[SCAN+rVV10] TlHSe (No. 2): calculated band gap E_g = 0.7 eV
[DFT (PBEsol)] LaYCo (Immm), at 8 GPa: calculated band gap E_g = 0.0 eV
[MACE-MPA-0 (machine-learned potential)] aluminum antimonide (No. 194), +2% biaxial strain in the (0001) plane, other dimensions held (remark: without LO-TO splitting): top zone-centre optical mode = 210 1/cm [measured: unstrained AlSb (F-43m): highest zone-centre phonon 319 cm⁻¹ (infrared reststrahlen reflectivity)]
[PET-OMAD-S+D3(BJ) (machine-learned potential)] CsMg₂Hg₂As₃ (No. 47): lowest Γ-point phonon frequency excluding acoustic modes (imaginary reported as negative) = 28.95 1/cm
[r2SCAN meta-GGA] Ga₃Al₃N₂As₄ (No. 156): V/N = 19 Å3/atom
[MS-B86bl] CaAuInGa (C2/m) (remark: doubtful: it includes the strain energy of another functional's geometry): formation energy from the elements = -0.6 eV atom⁻¹
[r2SCAN meta-GGA] HfMo₂TiN₂ (No. 6), on the lattice of HfZr2TiN2 (remark: doubtful): dimensionless electron–phonon coupling λ_el-ph = 1.151, mean free path of electrons at 300 K = 1.249 nm
[DFT-LDA] HfTi3Zn4 (I4/mmm) (remark: doubtful: it includes the strain energy of another functional's geometry): formation energy from the elements = -0.2 eV atom⁻¹
[r2SCAN meta-GGA] Ge₄S₂Se₅Te (No. 156) (remark: doubtful: it includes the strain energy of another functional's geometry): formation energy from the elements = -0.1 eV atom⁻¹
[HSE06 hybrid DFT] indium monosulfide (No. 58), -1% biaxial strain in the (100) plane: calculated direct gap E_g,dir = 2.651 eV [measured: unstrained InS (Pnnm): smallest direct gap 2.45 eV (single crystal, 290 K, electroreflectance)]
[r2SCAN meta-GGA] Al7P2AsSb4 (R3m): density ρ = 3.737 g/cc, average nearest-neighbor distance = 2.500 Å, lattice constant a = 4.173 Å, mean Al-site bond distance (CN = 4) = 2.562 Å
[DFT (PBEsol)] Cd₂HgZnSeS₃ (No. 25): electron effective mass = 0.07 mₑ
[r2SCAN meta-GGA] TaW₄ (No. 87): V/N = 16 Å3/atom
[HSE06 hybrid DFT] Ga₂NAs (No. 156), +0.5% biaxial strain in the (0001) plane: mean density of states in a window of roughly ±0.2 eV centred on E_F = 0.092 states/eV per atom, strain-induced change in total energy = 0.528 meV per atom, mean in-plane normal stress in the tension-positive convention = 1.035 GPa
[PBE0] NaYRuH6 (F-43m): calculated band gap E_g = 4.7 eV
[rSCAN] CsMgAs (No. 129): V/N = 31 Å3/atom